DFT results

Ag$_{2}$HgSnS$_{2}$Te$_{2}$ in No. 39
functional: r2SCAN meta-GGA
cell volume per atom: 29.1 Å^3/atom

AuPd$_{4}$In in No. 65
functional: PET-OMat-S (machine-learned potential)
cell volume per atom: 16.5 Å^3/atom

Y2AgCd in P4/mmm, +1.2% biaxial strain in the (001) plane
functional: MACE-MPA-0 (machine-learned potential)
cell volume per atom: 25.6 Å^3/atom

Zn$_{2}$AlBiO$_{6}$ in No. 146
functional: MACE-MPA-0 (machine-learned potential)
cell volume per atom: 11.2 Å^3/atom

Al$_{3}$B$_{3}$Sb$_{4}$As$_{2}$ in No. 156, -1.6% isotropic strain within the (0001) plane
functional: PET-OMAD-S (machine-learned potential)
cell volume per atom: 20.9 Å^3/atom

MgHg2S3 in Cc
functional: DFT (PBEsol)
cell volume per atom: 24.4 Å^3/atom

Pb2ZnSnS4 in R-3m
functional: DFT (PBEsol)
cell volume per atom: 22.5 Å^3/atom

Hf$_{2}$WSi$_{3}$C$_{6}$ in No. 156
functional: PET-OMat-S (machine-learned potential)
cell volume per atom: 12.8 Å^3/atom

NiPtF$_{6}$ in No. 148
functional: vdW-DF-C09
cell volume per atom: 11.4 Å^3/atom
experimental value: volume = 12.00 Å³/atom (diffraction)

Al$_{2}$TeSe$_{2}$ in No. 1
functional: DFT (PBEsol)
cell volume per atom: 26.9 Å^3/atom

PbSiP$_{2}$ in No. 122
functional: PET-OMat-S (machine-learned potential)
cell volume per atom: 23.2 Å^3/atom

Y$_{2}$Pt$_{4}$In$_{3}$ in No. 164
functional: SevenNet-l3i5 (machine-learned potential)
remark: doubtful: it relaxed to a cell whose proportions differ from the given one's by over 8%
cell volume per atom: 20.4 Å^3/atom

PdNi$_{2}$B in No. 63, +0.5% isotropic strain within the (001) plane
functional: r2SCAN meta-GGA
cell volume per atom: 10.3 Å^3/atom

CsY$_{2}$TlTe$_{4}$ in No. 187
functional: HSE06 hybrid DFT
cell volume per atom: 37.1 Å^3/atom

GeO$_{2}$ in No. 4
functional: DFT-LDA
cell volume per atom: 14.8 Å^3/atom
experimental value: GeO2 (P42/mnm): volume = 9.20 Å³/atom (diffraction)

Mg$_{4}$Hg$_{2}$SeTe$_{5}$ in No. 8
functional: DFT (PBEsol)
cell volume per atom: 32.6 Å^3/atom